DFT results

Ba₃CaRh₂O₈ (P3̄m1) by MACE-MPA-0 (machine-learned potential) => E_form -1.88 eV/atom
W3Nb3Pt2 (Pmm2) by HSE06 => E_form -0.21 eV/atom
CaTiIrGa (F-43m) by PBEsol => E_form -0.44 eV/atom
InGaMgO₄ (R3m) by SevenNet-l3i5 (machine-learned potential) => E_form -2.01 eV/atom
LaY₂Co₂B₂N₃ (I4/mmm) by PET-OMat-S (machine-learned potential) => E_form -1.15 eV/atom
IrGe (Pnma) by HSE06 => E_form -0.45 eV/atom [observed: formation enthalpy -66.2 kJ/mol, or -0.343 eV per atom (by direct synthesis calorimetry)]
W3VS2Se4Te2 (P3m1) by LDA (remark: doubtful: it includes the strain energy of another functional's geometry) => E_form -0.57 eV/atom
Mg3CdHf4Au6 (Pm) by PET-OMat-S (machine-learned potential) => E_form -0.39 eV/atom
NbAg₃ (Pm3̄m) by r2SCAN => E_form 0.63 eV/atom
H₃Te₂ (P1) by rev-vdW-DF2 => E_form 0.25 eV/atom
Sr₂Hg₃ZnGa₄ (P4̄m2) by PBEsol => E_form -0.39 eV/atom
HfZrW₄Mo₂C₆ (Pm) by HSE06 => E_form -0.28 eV/atom